[DFT-HSE06] (10-10)-oriented hexagonal intermetallic WNi2 surface in P6/mmm, 14.0 Å thick film: calculated bandgap energy = 0.0 eV
[DFT-PBEsol] (11-20)-oriented hexagonal ZrHfSbAs surface in P-6m2, 5.8 Å thick film: calculated bandgap energy = 0.0 eV
[DFT-r2SCAN] monoclinic HgZnMg2Si4As8 in Pm: calculated bandgap energy = 0.0 eV
[DFT (LDA)] monoclinic VHfS2Se2 in Pm, two-dimensional structure, layer count 1: calculated bandgap energy = 0.0 eV
[DFT-HSE06] tetragonal GaAl4N5 (gallium aluminum nitride) in I-4, (1 0 0) facet, 10.4 Å thick film: calculated bandgap energy = 1.9 eV
[DFT-HSE06] orthorhombic Al6Ag2As3PTe4 in Fmm2: calculated bandgap energy = 1.5 eV
[DFT-HSE06] Hf3Zr2CN4 in I4mm, (110) surface, 9.1 Å film: calculated bandgap energy = 0.0 eV
[DFT-PBEsol] intermetallic Ba2Sr7, (10-11)-oriented slab, roughly 10 Å in thickness, a {811} face of the cubic parent, outermost strontium substituted with calcium: calculated bandgap energy = 0.0 eV
[DFT-HSE06] rhombohedral CrSb3Se8 in R-3m: calculated bandgap energy = 0.0 eV
[DFT-HSE06] (0 1 0)-oriented orthorhombic intermetallic Ta3Mo surface in Immm, 4.6 Å thick film: calculated bandgap energy = 0.0 eV
[BLYP] IrCo4Ag3 in P3m1, (11-20) surface, 6.7 Å film: calculated bandgap energy = 0.0 eV
[HISS] Nb5Mo in P4/mmm, (110) surface, 6.9 Å film: calculated bandgap energy = 0.0 eV
[DFT-r2SCAN] ZrAgZn2 in Fm-3m, (110) surface, 9.0 Å film: calculated bandgap energy = 0.0 eV
[HSE12] monoclinic Sb2SeTe2 in P2/m, two-dimensional structure, layer count 1: calculated bandgap energy = 1.1 eV [experimental value: bulk Sb2SeTe2 (alloy, R-3m): band gap = 0.24 eV (300 K, infrared transmission)]
[DFT-HSE06] (11-20)-oriented trigonal Y2SSeH2 surface in P-3m1, 5.6 Å thick film: calculated bandgap energy = 2.6 eV
[HSEsol] monoclinic Sb4STe5 in Cm, two-dimensional structure, 2-layer-thick film: calculated bandgap energy = 0.6 eV
[DFT-PBEsol] hexagonal Ti4CrAlC2 (titanium chromium aluminum carbide) in P-6m2: calculated bandgap energy = 0.0 eV
[r2SCAN+SOC] rhombohedral KIrSe2 (potassium iridium selenide) in R-3m: calculated bandgap energy = 1.2 eV
[DFT-HSE06] intermetallic V2Al3, (100)-oriented slab, ~9 Å slab cut parallel to the {310} planes of the cubic parent structure: calculated bandgap energy = 0.0 eV
[r2SCAN+rVV10+SOC] (1 1 0)-oriented orthorhombic GaInAsSb surface in P222_1, 8.6 Å thick film: calculated bandgap energy = 1.1 eV
[DFT-HSE06] hexagonal AuCoO2 (gold cobalt oxide) in P6_3/mmc: calculated bandgap energy = 1.4 eV
[DFT-r2SCAN] HgGeS in P3m1, (11-20) surface, 8.9 Å film: calculated bandgap energy = 0.9 eV
[DFT-HSE06] (0 1 0)-oriented monoclinic intermetallic SrRhBi surface in P2_1/m, 11.3 Å thick film: calculated bandgap energy = 0.0 eV
[DFT-r2SCAN] (0001)-oriented alpha-hafnium surface, 15.0 Å thick film: calculated bandgap energy = 0.0 eV [experimental value: bulk Hf (P63/mmc): band gap = 0 eV (a metal, no gap)]